We ran Boltzmann equation in r²SCAN on MoF3 (space group R-3c) (remark: without scattering by spins) and found that its lattice thermal conductivity anisotropy ratio κ_max/κ_min at 300 K (BTE, r2SCAN) is 1.71, its smallest eigenvalue of the κL tensor at 300 K (r2SCAN-BTE) is 6.21 W/m·K and its orientationally averaged κ_lat at 300 K from r2SCAN is 7.67 W/m·K.

When ZnBeSi2As4 (space group #82) is calculated with Boltzmann equation in r²SCAN, the lattice thermal conductivity anisotropy ratio κ_max/κ_min at 300 K (BTE, r2SCAN) is 1.11, the smallest eigenvalue of the κL tensor at 300 K (r2SCAN-BTE) is 36.43 W/m·K, the mean phonon Γ/ω (r2SCAN, 300 K) is 0.4 % and the r2SCAN BTE lattice thermal conductivity at 300 K, averaged over x, y and z is 39.09 W/m·K.

When VCe3O6 (space group #148) is calculated with Boltzmann equation in r²SCAN (remark: without scattering by electrons or spins), the lattice thermal conductivity anisotropy ratio κ_max/κ_min at 300 K (BTE, r2SCAN) is 1.34, the smallest eigenvalue of the κL tensor at 300 K (r2SCAN-BTE) is 4.23 W/m·K and the orientationally averaged κ_lat at 300 K from r2SCAN is 5.19 W/m·K.

When Zn2MgSe3 (alloy, P63mc) is measured, the thermal conductivity is 2.287 W/(m K) (295 K, photopyroelectric calorimetry). When Zn2MgSe3 (space group #9) is calculated with Boltzmann equation in r²SCAN, the lattice thermal conductivity anisotropy ratio κ_max/κ_min at 300 K (BTE, r2SCAN) is 1.14, the smallest eigenvalue of the κL tensor at 300 K (r2SCAN-BTE) is 10.71 W/m·K, the average phonon linewidth-to-frequency ratio at 300 K from the Boltzmann transport equation with r2SCAN is 0.85 %, the r2SCAN BTE lattice thermal conductivity at 300 K, averaged over x, y and z is 11.44 W/m·K and the average lattice thermal conductivity at 300 K for a grain size of 20 nm (r2SCAN) is 2.64 W/m·K.

We ran Boltzmann equation in r²SCAN+rVV10 on Pt2La4I3 (space group #164) (remark: without scattering by electrons; metallic, and in good metals electrons carry most of the heat; the lattice part leaves out scattering by electrons, so may be too high) and found that its lattice thermal conductivity anisotropy ratio κ_max/κ_min at 300 K (BTE, r2SCAN) is 6.06, its lattice thermal conductivity along the least conductive direction at 300 K (dispersion-corrected r2SCAN) is 0.345 W/m·K and its r2SCAN BTE lattice thermal conductivity at 300 K, averaged over x, y and z is 1.51 W/m·K.

We ran Boltzmann equation in r²SCAN+rVV10 on Ca3Se2S (space group #9) and found that its lattice thermal conductivity anisotropy ratio κ_max/κ_min at 300 K (BTE, r2SCAN) is 1.16, its smallest eigenvalue of the κL tensor at 300 K (r2SCAN-BTE) is 2.68 W/m·K, its average phonon linewidth-to-frequency ratio at 300 K from the Boltzmann transport equation with r2SCAN is 1.75 %, its r2SCAN BTE lattice thermal conductivity at 300 K, averaged over x, y and z is 2.93 W/m·K and its direction-averaged lattice thermal conductivity κL for 20 nm grains at 300 K from dispersion-corrected r2SCAN is 1.56 W/m·K.

We ran Boltzmann equation in r²SCAN on TiSn9O20 (space group C2/m) and found that its lattice thermal conductivity anisotropy ratio κ_max/κ_min at 300 K (BTE, r2SCAN) is 1.40, its smallest eigenvalue of the κL tensor at 300 K (r2SCAN-BTE) is 20.02 W/m·K, its average phonon linewidth-to-frequency ratio at 300 K from the Boltzmann transport equation with r2SCAN is 0.97 % and its orientationally averaged κ_lat at 300 K from r2SCAN is 23.8 W/m·K.

We ran Boltzmann equation in r²SCAN on Au2GeO3 (space group #36) (remark: without scattering by electrons) and found that its lattice thermal conductivity anisotropy ratio κ_max/κ_min at 300 K (BTE, r2SCAN) is 1.57, its smallest principal value of the lattice thermal conductivity tensor at 300 K calculated with the r²SCAN functional is 3.05 W/m·K and its r2SCAN BTE lattice thermal conductivity at 300 K, averaged over x, y and z is 4.18 W/m·K.

When In4Sb3P (space group Pmm2) is calculated with Boltzmann equation in r²SCAN (remark: without scattering by electrons), the lattice thermal conductivity anisotropy ratio κ_max/κ_min at 300 K (BTE, r2SCAN) is 1.18, the smallest eigenvalue of the κL tensor at 300 K (r2SCAN-BTE) is 9.52 W/m·K and the r2SCAN BTE lattice thermal conductivity at 300 K, averaged over x, y and z is 10.41 W/m·K.

We ran Boltzmann equation in r²SCAN+rVV10 on VNa2S2F (space group #164) (remark: without scattering by spins) and found that its lattice thermal conductivity anisotropy ratio κ_max/κ_min at 300 K (BTE, r2SCAN) is 2.13, its smallest eigenvalue of the κL tensor at 300 K (r2SCAN-BTE) is 2.46 W/m·K and its mean phonon thermal conductivity κph at 300 K calculated using r2SCAN with van der Waals corrections is 4.3 W/m·K.

We ran Boltzmann equation in r²SCAN on Mn2SrAs2 (space group #139) (remark: without scattering by spins) and found that its lattice thermal conductivity anisotropy ratio κ_max/κ_min at 300 K (BTE, r2SCAN) is 2.21, its smallest eigenvalue of the κL tensor at 300 K (r2SCAN-BTE) is 1.82 W/m·K and its orientationally averaged κ_lat at 300 K from r2SCAN is 3.3 W/m·K.

We ran Boltzmann equation in r²SCAN on ZrSrP2 (space group #166) (remark: without scattering by electrons; metallic, and in good metals electrons carry most of the heat; the lattice part leaves out scattering by electrons, so may be too high) and found that its lattice thermal conductivity anisotropy ratio κ_max/κ_min at 300 K (BTE, r2SCAN) is 1.02, its smallest eigenvalue of the κL tensor at 300 K (r2SCAN-BTE) is 9.07 W/m·K and its orientationally averaged κ_lat at 300 K from r2SCAN is 9.2 W/m·K.

We ran Boltzmann equation in r²SCAN on ordered Mg0.2Zn0.8Te (space group #156) and found that its lattice thermal conductivity anisotropy ratio κ_max/κ_min at 300 K (BTE, r2SCAN) is 1.54, its smallest eigenvalue of the κL tensor at 300 K (r2SCAN-BTE) is 7.65 W/m·K, its average phonon linewidth-to-frequency ratio at 300 K from the Boltzmann transport equation with r2SCAN is 0.95 % and its r2SCAN BTE lattice thermal conductivity at 300 K, averaged over x, y and z is 10.38 W/m·K.

We ran Boltzmann equation in r²SCAN+rVV10 on HgCd2S3 (space group Cc) and found that its lattice thermal conductivity anisotropy ratio κ_max/κ_min at 300 K (BTE, r2SCAN) is 1.23, its smallest eigenvalue of the κL tensor at 300 K (r2SCAN-BTE) is 0.83 W/m·K, its average phonon linewidth-to-frequency ratio at 300 K from the Boltzmann transport equation with r2SCAN is 3.50 % and its r2SCAN BTE lattice thermal conductivity at 300 K, averaged over x, y and z is 0.95 W/m·K.

We ran Boltzmann equation in r²SCAN on Cd4MnTe5 (space group I-4) (remark: without scattering by spins) and found that its lattice thermal conductivity anisotropy ratio κ_max/κ_min at 300 K (BTE, r2SCAN) is 1.06, its smallest eigenvalue of the κL tensor at 300 K (r2SCAN-BTE) is 4.73 W/m·K and its r2SCAN BTE lattice thermal conductivity at 300 K, averaged over x, y and z is 4.94 W/m·K.

When Y2MnO8As (space group #119) is calculated with Boltzmann equation in r²SCAN (remark: without scattering by spins), the lattice thermal conductivity anisotropy ratio κ_max/κ_min at 300 K (BTE, r2SCAN) is 1.53, the smallest eigenvalue of the κL tensor at 300 K (r2SCAN-BTE) is 8.90 W/m·K and the r2SCAN BTE lattice thermal conductivity at 300 K, averaged over x, y and z is 10.46 W/m·K.